Simulation summary

With HSE12s, we obtain for Y$_{2}$C electride ((0001) in-plane biaxial strain of -1.6%) a calculated band gap of 0.00 eV. As measured, unstrained Y2C (R-3m) has a band gap of 0 eV (metallic, no gap).
Calculations on AgBS$_{2}$ (C2/c, #15) with PET-OMat-S+D3(BJ) (machine-learned potential) yield a lowest optical phonon at the zone centre (negative if imaginary) of 46.38 cm⁻¹.
With AM05, we obtain for Ca$_{2}$VO$_{4}$ (Fd-3m, #227) a density of states within about 0.4 eV of the Fermi level of 0.437 states/eV per atom, a spin polarisation near the Fermi level of 94.69 % and a largest spin moment on one atom of 0.905 μB.
With DFT-PBEsol, we obtain for Mg$_{2}$SnGeP$_{4}$ (I-4, #82) a volume of 23.4 Å³ per atom.
Calculations on Ti$_{3}$VC$_{2}$N$_{2}$ (P4mm, #99) with HISS yield a calculated band gap of 0.00 eV.
Calculations on NiCuZnAl (F-43m) (on the lattice of PdCuZnAl) with mBEEF yield a net magnetic moment of 0.00 μB per atom.
With DFT-r2SCAN, we obtain for Ga5AlN6 (P3m1) a volume of 11.2 Å³ per atom.
With DFT-r2SCAN, we obtain for PbSnTe$_{2}$ (R3m, #160) (under uniaxial strain of +2.4% in the [1-100] direction, other dimensions fixed) (remark: without LO-TO splitting) a highest zone-center phonon frequency of 136 cm⁻¹. As measured, unstrained Pb0.5Sn0.5Te (alloy, cubic rocksalt, Fm-3m) has a highest zone-centre phonon of 29.04 cm⁻¹ (5 K, inelastic neutron scattering).
With DFT-r2SCAN, we obtain for TiNb$_{6}$Ga (Amm2, #38) a volume of 17.5 Å³ per atom.
Calculations on CaPbSO$_{6}$ (P312, #149) with MACE-MPA-0+D3(BJ) (machine-learned potential) yield a lowest optical phonon at the zone centre (negative if imaginary) of 90.14 cm⁻¹.
Calculations on TiHg2Cu3 (P-3m1) with PET-OMat-S (machine-learned potential) yield a bulk modulus of 98 GPa.
Calculations on CaYPt$_{2}$ (P4/mmm, #123) (uniaxial strain ε = +0.75% along [001]) with rSCAN yield a density of states within about 0.2 eV of the Fermi level of 0.421 states/eV per atom.
Calculations on β-NiMn (uniaxial strain ε = +1.5% along [001]) with rMS-RPBEl yield a volume of 12.4 Å³ per atom. Measurements on unstrained NiMn (Pm-3m) find a volume of 13.23 Å³/atom (diffraction).
With DFT-PBEsol, we obtain for Cs2TiBr6 (Fm-3m) a lowest optical phonon at the zone centre (negative if imaginary) of 36.41 cm⁻¹.
Calculations on CrGe (P2$_{1}$3, #198) (+1.5% biaxial (001) strain at constant perpendicular cell length) with rev-vdW-DF2+SOC yield a net magnetic moment of 0.52 μB per atom.
With DFT-r2SCAN, we obtain for Ge$_{2}$Si$_{2}$C (R3m, #160) (+2.4% biaxial (0001) strain at constant perpendicular cell length) a calculated band gap of 0.00 eV.
Calculations on InCl (P63/mmc) with DFT-r2SCAN yield a lowest optical phonon at the zone centre (negative if imaginary) of -89.46 cm⁻¹.
With DFT-HSE06, we obtain for CoNi$_{5}$ (P-62m, #189) (remark: doubtful: the run may have ended in a false, metastable or unconverged electronic or spin state) a net magnetic moment of 1.04 μB per atom.
Calculations on LiNO2 (Imm2) with DFT (LDA) yield a formation energy of -1.19 eV per atom. Experiment gives LiNO2 (phase not stated) a formation enthalpy of -372.4 kJ/mol, or -0.9649 eV/atom (298 K).
Calculations on Na$_{2}$SnGeCl$_{6}$ (R3, #146) (uniaxial strain ε = -0.5% along [1-100]) with DFT-HSE06 yield a calculated band gap of 4.63 eV.
Calculations on c-BN with DFT-PBEsol yield a mean electronic relative permittivity of 4.632, a long-wavelength refractive index (mean over directions) of 2.152 and a birefringence (extraordinary less ordinary index) of 0.000. As measured, it has an electronic permittivity of 4.46 and a refractive index of 2.117 (cubic (zincblende), at 589 nm, 300 K). As measured, BN (hexagonal layered (hBN), P63/mmc) has a size of the birefringence of 0.9 (single crystal, at 250 nm, optically negative, imaging spectroscopic ellipsometry).
With PET-OMat-S+D3(BJ) (machine-learned potential), we obtain for Hg$_{3}$Zn$_{3}$Se$_{4}$Te$_{2}$ (Cm, #8) a lowest optical phonon at the zone centre (negative if imaginary) of 16.62 cm⁻¹.
Calculations on ordered ZnSe$_{0.75}$Te$_{0.25}$ (Pmm2, #25) with PET-OMat-S (machine-learned potential) yield a formation energy of -0.64 eV per atom.
With DFT-PBEsol, we obtain for MgTlF$_{3}$ fluoroperovskite a lowest optical phonon at the zone centre (negative if imaginary) of 92.15 cm⁻¹, a mean electronic relative permittivity of 3.271, a long-wavelength refractive index (mean over directions) of 1.809 and a birefringence (extraordinary less ordinary index) of 0.000.
Calculations on V$_{2}$Mo$_{3}$ (Fmmm, #69) with BEEF-vdW yield a calculated band gap of 0.00 eV.
With DFT-HSE06, we obtain for Sr$_{2}$Fe$_{2}$OS$_{2}$Br$_{2}$ (I4/mmm, #139) a net magnetic moment of 0.89 μB per atom.
With PET-OMAD-S+D3(BJ) (machine-learned potential), we obtain for Bi$_{2}$Te$_{3}$ (Pnma, #62) a highest zone-centre vibration of the computed cell of 139.6 cm⁻¹.
Calculations on LuIr$_{2}$Al$_{3}$ (P6/mmm, #191) with LAK yield a volume of 16.9 Å³ per atom.
Calculations on Hf2Sn (Cmmm) (+2% biaxial strain in the (100) plane) with DFT-HSE06 yield a density of states within about 0.2 eV of the Fermi level of 0.543 states/eV per atom, an energy relative to the unstrained cell of 7.031 meV/atom and a mean in-plane stress, positive in tension of 2.596 GPa.
Calculations on Mg2Bi2AsP (C2) with DFT-HSE06 yield a mean distance from P to its 2 nearest neighbours of 2.550 Å and a mean distance from Bi to its 2 nearest neighbours of 2.701 Å.
With DFT-HSE06, we obtain for Co$_{2}$IrZn (P4/mmm, #123) a calculated band gap of 0.00 eV.
With optB88-vdW, we obtain for LaCo$_{2}$Ga$_{2}$B (P4/mmm, #123) a net magnetic moment of 0.21 μB per atom.